First-principles data

Within hybrid DFT (HSE06), a free-standing 2D crystal of boron nitride is found to have an ionization potential of 6.56 eV.

Within DFT (PBEsol), 3C-silicon carbide in F-43m (remark: doubtful: it includes the strain energy of another functional's geometry) is found to have an energy relative to the Cm structure of -577.6 meV/atom.

TiTaAl4 in Imma (+1.5% uniaxial strain along [010]) was studied in MACE-MPA-0 (machine-learned potential), where its volume equals 16.0 Å³ per atom.

Within DFT (r2SCAN), HfSi7C8 in R3m is found to have a hole mass (harmonic mean over directions) of 1.078 m_e.

Within DFT (PBEsol), scandium aluminate in R3m (-1% strain applied along the [11-20] axis) is found to have a hole mass (harmonic mean over directions) of 0.863 m_e, an energy relative to the unstrained cell of 0.783 meV/atom and a uniaxial stress, positive in tension of -2.269 GPa.

the Sr-Au-Bi compound SrAuBi in P63/mmc was studied in DFT (PBEsol), where its volume equals 29.2 Å³ per atom. Measurements on SrAuBi (P63/mmc) find a volume of 28.80 Å³/atom (diffraction).

zinc telluride was studied in bond-order (force field), where its volume equals 27.4 Å³ per atom. Measurements on it find a volume of 28.22 Å³/atom (diffraction).

Mg2CdZnS4 in P4mm was studied in DFT (PBE), where its volume equals 18.4 Å³ per atom.

lead niobium oxide (Pb3Nb2O8) in C2 was studied in DFT (PBEsol), where its mean distance from the Nb site to its 4 nearest neighbours equals 1.859 Å.

HfNbP2 in P-6m2 (+0.75% uniaxial strain along [1-100]) was studied in DFT (PBEsol), where its lattice constant a equals 3.609 Å, its lattice constant c equals 11.92 Å, its density equals 8.274 g/cm³, its mean distance to the nearest neighbour equals 2.516 Å, its shortest distance from P to its first shell of neighbours equals 2.461 Å and its longest distance from P to its first shell of neighbours equals 2.658 Å.

B1 indium nitride was studied in WC, where its density of states within about 0.2 eV of the Fermi level equals 0.032 states/eV per atom.

sodium bismuth selenide (Na3BiSe3) in P213 (at a pressure of 1 GPa) was studied in DFT (PBE), where its calculated band gap equals 1.79 eV.

MgMnSeTe in Pmm2 was studied in DFT (PBEsol) (remark: not the ground state), where its lowest optical phonon at the zone centre (negative if imaginary) equals 53.81 cm⁻¹.

sodium lanthanum sulfide in R-3m was studied in DFT (PBEsol), where its density equals 3.790 g/cm³, its mean distance to the nearest neighbour equals 2.890 Å, its lattice constant a equals 4.185 Å, its lattice constant c equals 19.59 Å and its shortest distance from La to another atom equals 2.863 Å.

Within DFT-LDA, L11 PtCu in R-3m is found to have a volume of 13.0 Å³ per atom.

Within PET-OMAD-S (machine-learned potential), tin nitride in I-43d is found to have a shear modulus (Hill average) of 42.04 GPa, a Young's modulus (Hill average) of 110.0 GPa, an energy relative to the P31c structure of 2.58 meV/atom, a Poisson's ratio (Hill average) of 0.308, a Vickers hardness (empirical estimate) of 6.348 GPa and a longitudinal speed of sound in a polycrystal of 4.767 km/s. In experiments on Sn3N4 (Fd-3m), the Vickers hardness is 11 GPa (load 1 N). In experiments on Sn3N4 (γ, spinel, Fd-3m), the shear modulus is 64 GPa (nanoindentation).